Calculated properties

When SbF3 (Ama2) is calculated with r²SCAN+D4, the atomic volume is 16 Å3/atom. Experimentally, it has a volume of 16.76 Å³/atom (diffraction).
When Cd1 Ga2 N4 Si1 (I-42m, No. 121) is calculated with a calculation of effective masses (r²SCAN on HSE06's structure, without spin-orbit coupling), the average effective mass of holes with the r²SCAN functional is 1.29 m0, the m*_DOS,e is 0.23 m0, the electron effective mass in the lightest direction is 0.23 m0, the heaviest principal electron mass is 0.24 m0, the energy separation to the next conduction band at the CBM is 1.43 eV and the density of states effective mass of holes m_dh is 3.13 m0.
We ran DFT (PBEsol) on K3Tl5Cu12Te16 (P4/mmm) and found that its formation enthalpy is -0.2 eV per atom.
We ran r²SCAN+rVV10 on Cl2 N3 Sc1 (P-1, No. 2) and found that its ρ_calc is 2.34 g/cc, its formation energy ΔE_cp relative to the most competing phases is 238 meV per atom and its E_coh is 4.69 eV per atom.
When strontium mononitride (C2/m, No. 12) is calculated with rev-vdW-DF2, the net magnetic moment μ is 0.1 μ_B/atom.
We ran DFT (PBEsol) on Cl4 O1 Rb1 Ta1 (P4, No. 75) and found that its minimum principal piezoelectric strain coefficient for a field along the polar axis is -7.9 pC/N, its maximum thickness-shear electromechanical coupling coefficient k² is 8.7 %, its largest transverse piezoelectric stress coefficient e31,f of a film clamped in plane is 0.52 C/m² and its max. harvester FoM e31,f²/ε is 3.1 GPa.
We ran self-consistent phonons (a learned potential corrected by r²SCAN, on DFT's structure as the potential relaxed it when warm) on Al1 H1 Si1 Sr1 (P3m1, No. 156) (temperature: 300) and found that its static ω_min in the supercell (SCPH, r2SCAN-corrected ML potential, T = 300 K) is 53 cm-1, its lowest static phonon frequency among unit-cell-doubling modes at 300 K from SCPH using an r²SCAN-corrected interatomic potential is 89 cm-1, its static frequency of the lowest Γ-point optical phonon at 300 K from SCPH with an r2SCAN-corrected potential is 148 cm-1, its lowest optical ω_static(Γ), if polar (SCPH, 300 K, r2SCAN-corrected MLP) is 148 cm-1, its anharmonicity score σ^A at 300 K from SCPH using an r2SCAN-corrected MLIP is 0.30 and its vibrational free energy F_vib at T = 300 K (SCPH, r²SCAN-corrected ML potential) is 42.9 meV per atom.
When NaAlO2 (P4/nmm) is calculated with r2SCAN meta-GGA, the atomic volume is 12 Å3/atom.